Simulation summary

In experiments on bulk NbTe4 (P4/mcc), the band gap is 0 eV (metallic, no gap). We ran GGA-PBEsol on the (110) face of NbTe4 (niobium telluride) (P4/mcc) (14.0 Å film) and found that its calculated band gap is 0.0 eV.

Experiment gives bulk Hf2SSe3 (alloy, P-3m1) a band gap of 1.35 eV (300 K, optical absorption edge). When a nanosheet of Hf2SSe3 (Pm) (2 layers) is calculated with r²SCAN+D3(BJ), the calculated band gap is 0.9 eV.

We ran DFT-LDA on a Cs3OCl(010) slab (Pnma) (4.5 Å film) (remark: doubtful) and found that its calculated band gap is 1.8 eV.

When the (110) face of LiAgTe (lithium silver telluride) (F-43m) (4.6 Å film) is calculated with PBE+D3(BJ), the calculated band gap is 1.5 eV.

We ran PBE0@PBE on In4GaAlN6 (indium gallium aluminum nitride) (Cm) and found that its calculated band gap is 2.2 eV.

In the lab, LiCl (Fm-3m) shows a band gap of 9.5 eV (approximate, exciton absorption not clearly separated, optical absorption). When rock-salt LiCl is calculated with DFT-LDA, the calculated band gap is 6.5 eV.

When the (11-20) face of CdZnTe2 (cadmium zinc telluride) (R3m) (9.0 Å film) is calculated with r²SCAN, the calculated band gap is 1.9 eV.

We ran HSE06@PBE on Al5PAs4 (Cm) and found that its calculated band gap is 2.1 eV.

We ran r²SCAN+rVV10 on the (10-10) surface of FePd (P63/mmc) (9.3 Å film) and found that its calculated band gap is 0.0 eV.

When CuNi11Al4 (Pm-3m) is calculated with GGA-PBE, the calculated band gap is 0.0 eV.

When BaPbTi2O6 (barium lead titanium oxide) (Imm2) is calculated with HSE, the calculated band gap is 3.8 eV.

When a SiGeN2O(100) slab (P2_1) (19.3 Å film) is calculated with HSE06@PBE, the calculated band gap is 4.3 eV.

When a nanosheet of tolbachite (CuCl2) (C2/m) (2 layers) is calculated with DFT-LDA, the calculated band gap is 0.0 eV.

We ran MS2 on a (111)-cut slab of TiH2 (titanium hydride) (about 10 Å thick) and found that its calculated band gap is 0.0 eV.

We ran DFT-LDA on SiGe3C4 (P-43m) and found that its calculated band gap is 1.7 eV.

We ran DFT-LDA on GeSiO4 (P2_1) and found that its calculated band gap is 4.1 eV.